Calculated properties

Ca$_{3}$F$_{8}$Mg (space group Pm$\bar{3}$m) by PW91 (remark: doubtful: the cell and its end members may not have kept one structure) => mixing energy relative to CaF$_{2}$ and MgF$_{2}$ in the Fm$\bar{3}$m structure 29.77 meV/atom
As$_{2}$Br$_{2}$HfTi (space group Pm), free-standing 2D crystal, 1 monolayer by MACE-MPA-0+D3(BJ) (machine-learned potential) => formation energy -0.8 eV per atom
GeHf$_{2}$O$_{8}$Si (space group Immm) by HSE06@PBE => calculated energy gap 3.5 eV
Fe$_{4}$Ni(100) surface (space group C2/m), 17.2 Å thick layer by MACE-MPA-0 (machine-learned potential) => surface energy 2.8 J/m2
calcite-type GaBO3 (space group R-3c), neutral Ga vacancy, 40-atom cell by r2SCAN => mean outward relaxation of the nearest neighbours around the defect 0.121 Å, maximum change in position of a host atom 0.132 Å
CNNbTa (space group R3m), neutral O in an interstitial position, 28-atom simulation cell by LDA => maximum change in position of a host atom 0.319 Å
Ga$_{3}$InSSe$_{3}$ (space group P3m1), Pb on the In site, 1/4 substitution by PBE+D3(BJ) (remark: doubtful: the moment doesn't fit the electron count, so bands are partly filled on this k-mesh) => total spin moment per cell 0.667 μB, maximum atom-resolved spin moment 0.132 μB
In$_{2}$Zn(101) surface (space group I4/mcm), 4.4 Å thick layer by PBE => DOS near E$_{F}$ (about ±0.2 eV) 0.605 states/eV per atom
Al$_{3}$N$_{4}$Sc (space group Pm$\bar{3}$m) by PET-OMat-S (machine-learned potential) => cell volume per atom 9 Å³ per atom
Ga2Al3AsSb4 (space group Imm2) by PET-OMAD-S (machine-learned potential) => B$_{0}$ 53 GPa
HfN$_{6}$W$_{5}$ (space group P$\bar{3}$1m) by PBE => unit-cell parameter a 4.990 Å, unit cell dimension c 5.820 Å
NaCl-type cadmium monosulfide by PBEsol => VRH shear modulus G 38.93 GPa, polycrystalline Young's modulus (Hill) 101.3 GPa, elastic constant C$_{11}$ 154.9 GPa, elastic constant C$_{12}$ 49.71 GPa, elastic constant C$_{44}$ 31.78 GPa, ν$_{VRH}$ 0.301; vs observed: CdS (hexagonal, P63mc): shear modulus 15 GPa (293 K, polycrystal average from single-crystal data), Young's modulus 42 GPa (polycrystal, 293 K), Poisson's ratio 0.38 (293 K, polycrystal average from single-crystal data)
HfSeSn$_{2}$Te$_{5}$, free-standing 2D crystal by LDA (remark: doubtful) => work function Φ 5.4 eV
GeNi$_{2}$SiTi$_{2}$(100) surface (space group Pmn2$_{1}$), 5.5 Å thick layer by LDA => calculated energy gap 0.0 eV
Hf$_{3}$Se$_{7}$TeZr, free-standing 2D crystal by PBEsol (remark: doubtful) => work function Φ 5.0 eV
PdPt$_{3}$Si$_{2}$ (space group C222), neutral Pt vacancy (site 2 of 3), vs. pure elements, 24 atoms/cell by TPSS (remark: doubtful: it includes the strain energy of another functional's geometry) => ΔE$_{f}$ 2.0 eV
Ag2ReTcO8 (space group I-4) by r2SCAN => B$_{0}$ 49 GPa
Ag$_{2}$Br$_{3}$Li(010) surface (space group Cmmm), 8.4 Å thick layer by WC => surface energy 0.2 J/m2
MoS$_{4}$Te$_{4}$W$_{3}$ (space group Pm), neutral S vacancy (site 1 of 4), 24-atom simulation cell by PBEsol => DOS near E$_{F}$ (about ±0.4 eV) 0.335 states/eV per atom
SnSSe (space group R3m), neutral Se-on-Sn antisite (site 2 of 2), 24-atom cell by PBEsol => calculated maximum gap around the Fermi energy 0.441 eV, calculated HOMO-LUMO gap 0.441 eV; vs observed: SnSSe (alloy, P-3m1): band gap 1.59 eV (nanostructure, diffuse reflectance)
AlP (aluminum monophosphide), (110) thin film, thickness: approx. 8 Å by revPBE => calculated minimum vertical band gap 1.860 eV
t-barium tin tetrafluoride, free-standing 2D crystal, 2L by PBE+D3(BJ) => calculated minimum vertical band gap 3.389 eV
Ti2HgC2 (space group P4mm) by r2SCAN => DOS near E$_{F}$ (about ±0.4 eV) 0.280 states/eV per atom
Al4PAs2Sb (space group Pmm2), neutral Sb vacancy, 32-atom cell, from the pure elements by LDA (remark: doubtful: it includes the strain energy of another functional's geometry) => ΔE$_{f}$ 3.3 eV
GeSb$_{2}$Se$_{2}$Te$_{2}$, free-standing 2D crystal by r2SCAN (remark: doubtful) => ionisation energy 4.8 eV
CoScTe(110) surface (space group F$\bar{4}$3m), 4.2 Å thick layer by PBEsol => electron affinity 3.3 eV
RhSi (space group P21/c), (010) surface, 4.6 Å film by RPBE (remark: doubtful: it includes the strain energy of another functional's geometry) => surface energy 1.5 J/m2
TaCoW2 (space group F-43m), neutral W vacancy (next to 4 Co and 4 W), 32-atom cell by LDA (remark: not the ground state) => DOS near E$_{F}$ (about ±0.4 eV) 0.907 states/eV per atom, spin polarization ratio near the Fermi energy -2.14 %, total spin moment per cell 7.711 μB, maximum atom-resolved spin moment 1.055 μB
Ni$_{2}$PdPtSi$_{2}$ (space group P3m1) by PBEsol => DOS near E$_{F}$ (about ±0.2 eV) 0.403 states/eV per atom
MoRu(110) surface (space group Pm$\bar{3}$m), 6.6 Å thick layer by PBE => mean nearest-neighbour (NN) spacing 2.623 Å, film thickness measured between the outermost atomic centers 4.433 Å, shortest interatomic distance 2.548 Å
MoO$_{6}$W (space group Pmc2$_{1}$), free-standing 2D crystal, 2L by r2SCAN (remark: doubtful) => electron affinity 8.1 eV
GeInO$_{7}$ScSi (space group P1) by SevenNet-l3i5 (machine-learned potential) => cell volume per atom 13 Å³ per atom